Simulation summary

| compound | symmetry | case | method | cell volume per atom [Å^3/atom] | measured |
|---|---|---|---|---|---|
| B1 Ni4 Y1 | P6/mmm | +0.5% biaxial strain in the (0001) plane | SevenNet-l3i5 (machine-learned potential) | 12.5 | - |
| C3 Sc1 Tl3 | P6_3/mmc | - | HSE06 | 16.6 | - |
| Ag12 Bi1 Pb1 Sn2 | I4/mmm | - | r²SCAN | 19.5 | - |
| Co2 P2 Zr1 | P-3m1 | - | PBEsol | 13.7 | - |
| C28H14Cl2N4 | P-1 | +0.75% biaxial strain in the (001) plane | r2SCAN+D3(BJ) | 10.7 | unstrained C28H14Cl2N4 (P-1): volume 11.19 Å³/atom (274 K, diffraction) |
| Ru5CoAl4 | P4/mmm | - | PBEsol | 12.9 | - |
| Ti2Sn | P63/mmc | -3% uniaxial strain along [11-20] | r²SCAN | 17.9 | unstrained Ti2Sn (P63/mmc): volume 17.81 Å³/atom (diffraction) |
| Au6In5 | C2/m | -1.5% uniaxial strain along [100] | PBEsol | 20.5 | - |
| Bi3 Cs1 Mg4 | P4/mmm | - | PBEsol | 32.8 | - |
| cubic strontium titanate | - | -1.2% biaxial strain in the (111) plane | PBEsol | 11.6 | unstrained SrTiO3 (Pm-3m): volume 11.91 Å³/atom (diffraction) |
| As1 Au1 Sb1 | P2_13 | at 1 GPa | r²SCAN | 22.6 | - |
| Cu4SnPbS4Se2 | Cm | - | LDA | 20.3 | - |
| HfCr2N | Cmmm | - | PBEsol | 12.0 | - |
| C10H6Br2AgI4N2 | P-1 | - | r2SCAN+D3(BJ) | 18.3 | - |
| Cl1 Li4 N1 | R-3m | +1.5% biaxial strain in the (10-10) plane | PET-OMat-S+D3(BJ) (machine-learned potential) | 12.0 | - |
| Ba4 Bi1 P1 S1 | I4mm | at 1 GPa | PET-OMAD-S (machine-learned potential) | 38.6 | - |
| Lu2 Mg1 O4 | Cmce | - | r²SCAN | 11.8 | - |
| Ag6 Al1 Ti1 | Pmm2 | - | PBEsol | 16.3 | - |
| SrPtCuGa2 | P4/nmm | +1.5% biaxial strain in the (001) plane | r²SCAN | 19.5 | - |
| UCo2Ni2In | C2221 | - | SevenNet-0 (machine-learned potential) | 14.2 | - |
| Ca1 La1 Se2 | P4/mmm | +1.5% biaxial strain in the (001) plane | HSEsol+SOC | 27.2 | - |
| Ag4 Al3 Co1 | R3m | spins alternating (0001) planes | PBEsol | 15.2 | - |
| SrCoHgGa2 | P4/mmm | - | SevenNet-0 (machine-learned potential) | 22.2 | - |
| W4Ni | I4/m | - | PBEsol | 14.8 | - |
| Ba2 Pd1 S1 | R-3m | - | rMS-RPBEl | 34.9 | - |
| CrCo3 | Pm-3m | - | r²SCAN | 10.2 | - |
| MgAg2ZrSe4 | I-4 | - | CHGNet 0.3.0+D3(BJ) (machine-learned potential) | 27.1 | - |
| Pb1 Sr5 Te6 | P-31m | - | MS2 | 37.4 | - |
| Na2TlInBr4 | Imma | - | HSE06 | 32.4 | - |
| Ag1 Al3 Ni4 | P4/mmm | - | PBEsol | 12.2 | - |
| B2 Fe2 Hf1 | I4/mmm | +1.5% biaxial strain in the (001) plane | mBEEF | 10.4 | - |
| Br1 Cs1 I6 | R-3m | - | LDA | 42.2 | - |